Simulation summary

OsIrLi<sub>2</sub>O<sub>6</sub> [R-3, rhombohedral] by PET-OMat-S (machine-learned potential) -> shear modulus (Hill average) 83.38 GPa, Young's modulus (Hill average) 213.8 GPa, elastic constant C11 276.6 GPa, elastic constant C12 88.97 GPa, elastic constant C13 125.5 GPa, elastic constant C33 240.4 GPa
Sr2CaMoO6 [Fm-3m] by SCAN -> volume 14.0 Å³ per atom [expt.: Sr2CaMoO6 (P21/c): volume = 13.79 Å³/atom (diffraction)]
SnCdS<sub>2</sub> [R3m, rhombohedral], +0.75% [1-100] uniaxial strain by PBE0@PBE -> calculated smallest direct gap 1.258 eV
Cu<sub>5</sub>Cd<sub>3</sub>O<sub>8</sub> [Imm2, orthorhombic], with the lattice vectors of Cd<sub>3</sub>Sn<sub>5</sub>O<sub>8</sub> by DFT-LDA -> net magnetic moment 0.00 μB per atom
quartz-type AlAsO<sub>4</sub>, biaxially strained by +3% in the (0001) plane, cell otherwise fixed by PET-OMat-S (machine-learned potential) -> energy relative to the unstrained cell 5.330 meV/atom, mean in-plane stress, positive in tension 1.866 GPa
Ga5As4Sb [Cm] by DFT (PBEsol) (remark: doubtful) -> density 5.312 g/cm³
LiLaTi2O6 [P4/mmm] by DFT (PBEsol) -> volume 11.5 Å³ per atom
Mo3WS8, sheet by HSE06@PBE -> ionization potential 6.02 eV
PbCrLa [P6<sub>3</sub>/mmc, hexagonal] by DFT (PBE) -> lattice constant a 4.948 Å, lattice constant c 15.50 Å
Zn<sub>2</sub>CdS<sub>2</sub>Se [Imm2, orthorhombic] by HSE06@PBE -> calculated band gap 2.21 eV
V<sub>3</sub>Sr<sub>2</sub>BaO<sub>9</sub> [C222<sub>1</sub>, orthorhombic] by PBE+U -> largest spin moment on one atom 1.060 μB
WSe<sub>3</sub> [P-42<sub>1</sub>m, tetragonal], biaxially strained by +1.6% in the (001) plane, cell otherwise fixed by r2SCAN meta-GGA -> calculated smallest direct gap 0.643 eV